DFT results

Compound & Symmetry & System & Method & Remark & Magnetic moment per atom [μB per atom] & lab value \\
\hline
RuRhAl & #47 & - & AM05 & - & 0.15 & - \\
TiCl$_{3}$ & - & isolated sheet & LDA & - & 0.25 & - \\
IrCo2Ni & P4/mmm & - & PBEsol & - & 1.08 & - \\
Cd3MgCo2O6 & P31m & - & HSE06 & not the ground state & 0.50 & - \\
FeCoNi & #107 & - & LDA & - & 1.60 & Fe0.3333Co0.3333Ni0.3333 (alloy, Fm-3m): saturation moment per atom = 1.7 μB (5 K, SQUID magnetometry) \\
Mg$_{7}$MnAs$_{4}$ & #111 & - & PBE & - & 0.22 & - \\
FePt$_{2}$Pd & #123 & - & LDA & not the ground state & 1.07 & - \\
FePtPdNi & #47 & - & PBEsol & - & 1.16 & - \\
CrPtS$_{4}$ & #10 & under biaxial strain of +3% in the (100) plane, other dimensions fixed & HSE06 & - & 0.46 & - \\
TaMoCo6 & P4/mmm & +3% biaxial strain in the (001) plane & PBE & doubtful & 0.29 & - \\
B2 PdMn & #221 & (110) plane strained biaxially by +3% & r2SCAN & - & 0.00 & - \\
MgGdPtIn$_{3}$ & #51 & - & PBE+U & - & 0.00 & - \\